Calculated properties

Q: What does WC give for VYO4 (#141)?
A: The volume is 13.2 Å³/atom.
Experiment gives it a volume of 13.28 Å³/atom (diffraction).

Q: What does PBEsol give for ordered Ga0.8Al0.2N (#44)?
A: The volume is 11.2 Å³/atom.

Task: estimate the MACE-MPA-0 (machine-learned potential) result for B2NP (#156).
Answer: volume 9.1 Å³/atom

Q: What does PBEsol give for Cd4CsAs3 (#12)?
A: The volume is 27.4 Å³/atom.
In experiments on Cd4CsAs3 (P4/mmm), the volume is 27.29 Å³/atom (200 K, diffraction).

Q: What does PET-OMat-S (machine-learned potential) give for WTaN2 (#44)?
A: The volume is 10.7 Å³/atom.

Task: estimate the PBE result for Sc (#225).
Answer: volume 24.7 Å³/atom
In the lab, it shows a volume of 23.41 Å³/atom (diffraction).

Task: estimate the PET-OMat-S (machine-learned potential) result for Pd6Si2Ge (#174).
Answer: volume 14.7 Å³/atom

Q: What does PBE give for LiNa3C2O6 (#8)?
A: The volume is 12.1 Å³/atom.

Task: estimate the PBE result for InAlPAs (#6).
Answer: volume 24.8 Å³/atom

Q: What does PBEsol give for Nb2TaTi3C6 (#10)?
A: The volume is 10.5 Å³/atom.

Task: estimate the revPBE result for γ-Si3N4 (#227).
Answer: volume 8.6 Å³/atom
Experiment gives Si3N4 (P63/m) a volume of 10.39 Å³/atom (200 K, diffraction).

Task: estimate the PBE+D3(BJ) result for Se2S (P1).
Answer: volume 23.9 Å³/atom